Simulation summary

TiP-type ZrAs | r2SCAN | plasma energy (a) 3.2 eV | plasma energy (c) 2.3 eV
tetragonal Ba₃Tb₂O₅Cl₂ (#139), holes | r²SCAN+SOC | highest power factor over relaxation time (300 K) 7.1 ×10¹⁰ W/(m K² s) | highest power factor over relaxation time (600 K) 28 ×10¹⁰ W/(m K² s) | highest power factor over relaxation time (900 K) 46 ×10¹⁰ W/(m K² s)
Ba4BiInO8 (Cmmm) | r2SCAN (remark: has imaginary modes) | electronic permittivity 4.40 | ionic permittivity 19.3 | refractive index 2.10 | birefringence 0.016 | reflectance below the gap 0.126 | electronic polarisability 30.7 Å³ per formula unit
monoclinic RbTaO₃ (#12), holes | HSE06+SOC (remark: The holes are so heavy that they may hop rather than move in bands, which the calculation assumes) | Seebeck coefficient at 900 K (doping 1e+18 per cm³) 826 μV/K | Seebeck coefficient at 900 K (doping 1e+19 per cm³) 628 μV/K | Seebeck coefficient at 900 K (doping 1e+20 per cm³) 430 μV/K | Seebeck coefficient at 900 K (doping 1e+21 per cm³) 233 μV/K
SrCu4Sn2 (I4/mcm) | r2SCAN | rms displacement at 298 K (Sr, c) 0.111 Å | rms displacement at 298 K (Sr, perpendicular to c) 0.099 Å | rms displacement at 298 K (Cu, c) 0.087 Å | rms displacement at 298 K (Cu, perpendicular to c) 0.121 Å | rms displacement at 298 K (Sn, c) 0.080 Å | rms displacement at 298 K (Sn, perpendicular to c) 0.100 Å
orthorhombic GdScS₃ (#62) | r2SCAN | rms displacement at 298 K (S, a) 0.088 Å | rms displacement at 298 K (S, b) 0.103 Å | rms displacement at 298 K (S, c) 0.096 Å
rhombohedral YAg₃S₃ (#148) | r2SCAN | highest phonon frequency 310 cm-1 | mean phonon frequency 140 cm-1 | Debye temperature of the mean phonon frequency 269 K | widest phonon gap 36 cm-1 | zero point energy 26.1 meV/atom | isochoric specific heat at 298 K 0.326 J/(g K)
monoclinic K₃BaCu₇S₆ (#12) | HSE06+SOC | undoped Seebeck coefficient (600 K) -292 μV/K | undoped Seebeck coefficient (900 K) -214 μV/K
monoclinic Rb₃BAs₂ (#15) | r²SCAN+rVV10 | rms displacement along one axis at 0 K (Rb) 0.058 Å | rms displacement along one axis at 0 K (B) 0.068 Å | rms displacement along one axis at 0 K (As) 0.056 Å
LiAlSi4O10 (P2/c) | r2SCAN | volume 13.3 Å³/atom; vs measured: volume = 13.25 Å³/atom (diffraction)
monoclinic Cu₂InGaTe₂Se₂ (#5) | r²SCAN+rVV10 | volume 25.6 Å³/atom
CsPrHgSe3 (Cmcm) | r²SCAN+rVV10 | rms displacement along one axis at 0 K (Cs) 0.051 Å | rms displacement along one axis at 0 K (Pr) 0.040 Å | rms displacement along one axis at 0 K (Hg) 0.043 Å | rms displacement along one axis at 0 K (Se) 0.045 Å
SrPtSb (P-6m2) | r2SCAN | electron phonon coupling lambda 0.52 | three lowest branches share of lambda 68 % | superconducting temperature 0.77 K | superconducting temperature anisotropic 0.91 K | superconducting temperature by McMillan's formula 0.87 K | superconducting temperature by Allen and Dynes formula 0.88 K
monoclinic La₂SiO₅ (#15) | r2SCAN | electronic permittivity 3.48 | ionic permittivity 12.9 | refractive index 1.87 | birefringence 0.053 | reflectance below the gap 0.091 | electronic polarisability 13.3 Å³ per formula unit; vs measured: La2SiO5 (P21/c): refractive index = 1.855 (at 589 nm, middle principal value)
tetragonal CaCuF₄ (#140) | r2SCAN | energy above hull 0.0 meV/atom | cohesive energy 4.64 eV/atom | density 3.99 g/cm³
tetragonal K₅Te₃ (#87), electrons | r²SCAN+SOC (remark: The undoped crystal's own electrons and holes change the coefficient by 10 μV/K or more up to 10¹⁸ per cm³ at 300 K, up to 10¹⁹ at 600 K and up to 10²⁰ at 900 K, and the second set's often at heavier doping and lower temperature too. Those values hang on the gap, and on giving electrons and holes the same relaxation time. r2SCAN usually makes a gap too narrow. HSE06 gives these bands a gap of 0.75 eV) | highest power factor over relaxation time (300 K) 26 ×10¹⁰ W/(m K² s) | highest power factor over relaxation time (600 K) 36 ×10¹⁰ W/(m K² s) | highest power factor over relaxation time (900 K) 41 ×10¹⁰ W/(m K² s)
cubic Li₂PdGa (#216) | r2SCAN | highest mode slope 6.6 cm-1/GPa | highest mode Gruneisen parameter 1.17 | least Gruneisen parameter of modes from 50 cm-1 1.17 | bulk modulus 75 GPa
orthorhombic K₂AgSb (#63) | r²SCAN+rVV10 and r²SCAN | electron Frohlich coupling 1.19 | electron polaron binding 18 meV | electron polaron mass 0.50 m_e | hole Frohlich coupling 2.11 | hole polaron binding 33 meV | hole polaron mass 2.3 m_e
tetragonal Sr₃Ti₂O₅F₄ (#139) | r2SCAN | bulk modulus 113 GPa
InGaAsP (R3m) | r²SCAN+rVV10 | highest phonon frequency 343 cm-1 | highest longitudinal phonon frequency at gamma 342 cm-1 | mean phonon frequency 191 cm-1 | Debye temperature of the mean phonon frequency 366 K | widest phonon gap 23 cm-1 | zero point energy 35.5 meV/atom
Ca3P3N7 (P2/c), at 300 K | r2SCAN | median speed (heat carriers along the best direction) 2.4 km/s | median lifetime (heat carriers along the best direction) 0.83 ps
orthorhombic SnO₂ (#60), holes | r²SCAN+SOC | Seebeck coefficient at 900 K (doping 1e+18 per cm³) 782 μV/K | Seebeck coefficient at 900 K (doping 1e+19 per cm³) 584 μV/K | Seebeck coefficient at 900 K (doping 1e+20 per cm³) 386 μV/K | Seebeck coefficient at 900 K (doping 1e+21 per cm³) 191 μV/K
rhombohedral AgBiSe2 (R-3m) | r2SCAN (remark: has imaginary modes) | most imaginary phonon frequency -29 cm-1 | highest phonon frequency 169 cm-1 | highest longitudinal phonon frequency at gamma 160 cm-1
monoclinic BeAs₂ (#15), temp. 600 K | r2SCAN | frequency below which heat is carried in 100 nm grains (50%) 86 cm-1 | frequency below which heat is carried in 100 nm grains (90%) 184 cm-1